Calculated properties

Crystal; Space group; System; Method; Remark; Result; measured
ordered ZnTe₀.₁₂₅Se₀.₈₇₅; F4̄3m, #216; (100) slab; r²SCAN; -; surface energy γ 0.6 J m⁻²; -
Ba₃Sr₄O₇; R3̄m, #166; -; r²SCAN; -; heat of formation -2.9 eV/atom; -
Ho3ScO6; R-3; (11-23) surface; r²SCAN; -; surface energy γ 1.5 J m⁻²; -
CdTeO₄; P2/c, #13; -; HSE; -; volume 13 Å³ per atom; -
Hg₄BeSe₅; I4̄, #82; H at an interstitial site; r²SCAN+rVV10, against HSE06's band edges; -; ΔE_form(H_i, q = +1) at the VBM 0.62 eV; -
stannite Cu₂ZnSnS₄; -; -; r²SCAN; -; bulk elastic modulus 77 GPa; Cu2ZnSnS4 (ordered kesterite, I-4): bulk modulus = 74 GPa (300 K, high-pressure powder XRD)
ZnAu₂F₈; P2₁/c, #14; -; r²SCAN; -; "modulus of rigidity 16 GPa; Young's modulus 39 GPa"; -
KBaPS₄; Pnma, #62; -; r²SCAN; -; "modulus of rigidity 9 GPa; Young's modulus 23 GPa"; -
Bi₃SbS₆; R3m, #160; -; HSE06+D3; -; heat of formation -0.3 eV/atom; -
N₄S₄O₂; P2₁/c, #14; -; r²SCAN+rVV10; -; net magnetization 0.0 μ_B/atom; -
SrZnOSe; P6₃mc, #186; -; r²SCAN+rVV10; -; "flatness of the crystal's equilibrium form 1; average surface energy of the equilibrium crystal shape 0.77 J m⁻²"; -
Al₂GeSe; I4̄2d, #122; -; QSGW with the vertex; -; "bandgap Eg (QSGW + vertex) 2.14 eV; vertex-corrected QSGW direct band gap 2.36 eV"; -
RbCuMnTe₂; I4̄m2, #119; -; r²SCAN+rVV10; -; volume 28 Å³ per atom; -
Y₂SbS; Pnma, #62; -; r²SCAN; -; heat of formation -1.8 eV/atom; -
HfTa₂C₃; Immm, #71; (103) slab; r²SCAN; -; surface energy γ 1.8 J m⁻²; -
Ta₂Mn₃Ir; R3̄m, #166; (011̄5) slab, slab: large; RPBE; -; sulfur adsorption energy calculated with the RPBE functional -2.65 eV; -
Ba₈Pt₅; Amm2, #38; -; r²SCAN; -; net magnetization 0.0 μ_B/atom; -
Pd₆S; P3̄1c, #163; (112̄2) slab; r²SCAN; on (11−22), next to Pd; "activation barrier Ea for dissociative adsorption of H₂O(g) calculated with the r2SCAN functional 0.44 eV; r²SCAN barrier height ΔE‡ for dissociating adsorbed H₂O 1.18 eV; transition-state energy ETS for dissociative adsorption of H₂O (r²SCAN) 0.439 eV; r2SCAN energy of H₂O fragments coadsorbed on neighboring sites -0.31 eV"; -
Mg₈Sc₁₅GaO₃₂; R3̄m, #166; -; r²SCAN0; -; volume 12 Å³ per atom; -
Nb2Mo; I4/mmm; no spin; r²SCAN; -; heat of formation -0.1 eV/atom; -
MgHg3Te4; P-43m; (110) surface; r²SCAN+rVV10; -; surface energy γ 0.3 J m⁻²; -
Zr2Ge; I4/mcm; (211) surface; r²SCAN; -; surface energy γ 1.9 J m⁻²; -
ordered HgTe₀.₂S₀.₈; P3m1, #156; -; r²SCAN+rVV10; -; "density 7.66 g/cm3; formation energy with respect to competing phases 63 meV per atom; cohesive energy 2.02 eV/atom; D(EF) 0.05 per eV per atom"; -
BaCa₁₅Ge₁₆O₄₈; Cm, #8; (010) slab; r²SCAN; -; surface energy γ 1.3 J m⁻²; -